DFT results

Within r2SCAN+SOC, a sheet of PbGeSi6C6Sn2 (Pm) (1 layer) (remark: doubtful: it includes the strain energy of another functional's geometry) is found to have an E_form of 0.28 eV per atom.
Hg2AlIn3Se8 (C2) was studied in PET-OMAD-S (machine-learned potential), where its E_form equals -0.49 eV per atom.
PtNiSi2 (P4mm) was studied in GGA-PBE, where its E_form equals -0.45 eV per atom.
Within WC, GaAlAsSb (P3m1) (remark: doubtful: it includes the strain energy of another functional's geometry) is found to have an E_form of -0.20 eV per atom.
Within TPSS, RuIr3O8 (C2/m) (remark: doubtful: it includes the strain energy of another functional's geometry) is found to have an E_form of -0.84 eV per atom.
Within PET-MAD-S 1.6 (machine-learned potential), Pt2Ga3 (P-3m1) is found to have an E_form of -0.65 eV per atom.
IrAsI (P3m1) was studied in PBE+D3(BJ), where its E_form equals -0.10 eV per atom.
RhCo2 (P3m1) was studied in GGA-PBE (remark: doubtful: it includes the strain energy of another functional's geometry), where its E_form equals 0.08 eV per atom.
w-indium nitride was studied in WC (remark: doubtful: it includes the strain energy of another functional's geometry), where its E_form equals -0.16 eV per atom. In the lab, it shows a formation enthalpy of -4.8 kcal/mol (298 K).
A two-dimensional structure of SbVC2 (R3m) (layer count 1) was studied in PBE+D3(BJ), where its E_form equals 0.84 eV per atom.
InGaAlBN4 (Pm) was studied in SevenNet-l3i5 (machine-learned potential), where its E_form equals -0.50 eV per atom.
Within GGA-PBEsol, Ti2VN3 (I4/mmm) is found to have an E_form of -1.70 eV per atom.
Within GGA-PBEsol, tin dioxide (P3121) is found to have an E_form of -1.37 eV per atom. When SnO2 (tetragonal, P42/mnm) is measured, the formation enthalpy is -580.7 kJ/mol (298 K).
Within PET-OMat-S (machine-learned potential), In3AsSb2 (Imm2) is found to have an E_form of -0.15 eV per atom.
Within PBE+D3(BJ), a two-dimensional structure of TaPtS3Se (Pm) (layer count 1) is found to have an E_form of -0.57 eV per atom.
HfTiS2Se2 (Pm) was studied in DFT-LDA (remark: doubtful: it includes the strain energy of another functional's geometry), where its E_form equals -1.40 eV per atom.
Within BLYP, ordered Sn0.5Ge0.5 (R-3m) (remark: doubtful: it includes the strain energy of another functional's geometry) is found to have an E_form of 0.12 eV per atom.
Within r²SCAN, Si2AsP3O14 (P1) (remark: doubtful: it includes the strain energy of another functional's geometry) is found to have an E_form of -2.15 eV per atom.
Within PW91, mohite (dicopper tin trisulfide) (remark: doubtful: it includes the strain energy of another functional's geometry) is found to have an E_form of -0.33 eV per atom. In experiments on it, the formation enthalpy is -264 kJ/mol (from its formation enthalpy from sulphides).
Within PBE+D3(BJ), a two-dimensional structure of HfTiN2Cl2 (Pmm2) (layer count 1) is found to have an E_form of -1.72 eV per atom.
ordered InAs0.6Sb0.4 (Imm2) was studied in revPBE (remark: doubtful: it includes the strain energy of another functional's geometry), where its E_form equals -0.20 eV per atom.
Within TPSS, Al6P3SbAs2 (Pm) (remark: doubtful: it includes the strain energy of another functional's geometry) is found to have an E_form of -0.47 eV per atom.
Within optB88-vdW, CrMnAlSb (P21) (remark: doubtful: it includes the strain energy of another functional's geometry) is found to have an E_form of 0.22 eV per atom.
Al3PAs2 (P3m1) was studied in r²SCAN, where its E_form equals -0.66 eV per atom.
Within GGA-PBE, Ga3PAs2 (Imm2) is found to have an E_form of -0.37 eV per atom.
Within r²SCAN, ZrHfTi2N4 (C2/m) (remark: doubtful: it includes the strain energy of another functional's geometry) is found to have an E_form of -1.94 eV per atom.
Ca2Si2As2PBr3 (Cm) was studied in DFT-LDA (remark: doubtful: it includes the strain energy of another functional's geometry), where its E_form equals -0.79 eV per atom.
HfSeTe (P3m1) was studied in DFT-LDA (remark: doubtful: it includes the strain energy of another functional's geometry), where its E_form equals -1.06 eV per atom.
MgZn2CdO4 (Pm) was studied in WC, where its E_form equals -1.68 eV per atom.
B20 CoGe (P213) was studied in PET-OMat-S (machine-learned potential), where its E_form equals -0.21 eV per atom.
Within r²SCAN, Th2Zn (I4/mcm) is found to have an E_form of -0.18 eV per atom.
Within PET-OMat-S (machine-learned potential), ordered Ge0.5Si2.5N4 (Pm) is found to have an E_form of -0.97 eV per atom.